DFT results

We ran PET-OMAD-S (machine-learned potential) on tetragonal Mo5 Ti3 (P-4m2, No. 115) and found that its polycrystalline shear modulus in the Voigt-Reuss-Hill approximation is 52.89 GPa, its modulus of elasticity (Hill average) is 145.4 GPa, its C11 is 260.0 GPa, its C12 is 177.1 GPa, its C13 is 144.5 GPa and its C33 is 287.6 GPa.

We ran rVV10 on 1T-VSe2 (P-3m1, No. 164) and found that its average DOS within approximately ±0.4 eV of the Fermi level is 0.710 states/eV per atom, its spin polarisation in the vicinity of the Fermi level is 26.47 %, its ω_max(Γ) of the simulation cell is 309.0 cm-1 and its maximum spin magnetic moment on a single atom is 0.811 μB.

We ran r2SCAN on monoclinic Ag1 S1 Sc1 Se1 (Cm, No. 8) and found that its volume is 20.8 Å3/atom.

When orthorhombic Ca1 In4 La1 (Imm2, No. 44) is calculated with HSE06, the lowest zone-center optical phonon frequency (negative if imaginary) is 32.51 cm-1.

We ran PET-OMAD-S (machine-learned potential) on tetragonal Al1 Ti3 (I4/mmm, No. 139) and found that its volume is 16.2 Å3/atom. Measurements on Al1 Ti3 (P63/mmc) find a volume of 16.72 Å³/atom (300 K, diffraction).

When alpha-Ti (P63/mmc) is calculated with HSE12s+SOC, the volume is 17.2 Å3/atom. In experiments on it, the volume is 17.66 Å³/atom (diffraction).

We ran PBEsol on monoclinic Ag1 La2 Na1 Te4 (P2/m, No. 10) (remark: doubtful) and found that its electron effective mass m* is 0.47 m₀.

We ran HSE06 on tetragonal Ge2 La1 Pd1 Zn1 (I-4m2, No. 119) and found that its average DOS within approximately ±0.2 eV of the Fermi level is 0.187 states/eV per atom, its polycrystalline shear modulus in the Voigt-Reuss-Hill approximation is 52.85 GPa, its modulus of elasticity (Hill average) is 134.6 GPa, its C11 is 165.8 GPa, its C12 is 54.40 GPa and its C13 is 72.17 GPa.